GaAlAsSb in Cm; PET-OMat-S (machine-learned potential); volume 26.7 Å³/atom
Na2Au in I4/mcm; PBE; volume 25.7 Å³/atom [observed: volume 25.31 Å³/atom (diffraction)]
rock-salt AgCl; PBEsol; volume 20.2 Å³/atom [observed: volume 21.33 Å³/atom (diffraction)]
L12 CdPt3; SevenNet-l3i5 (machine-learned potential); volume 16.6 Å³/atom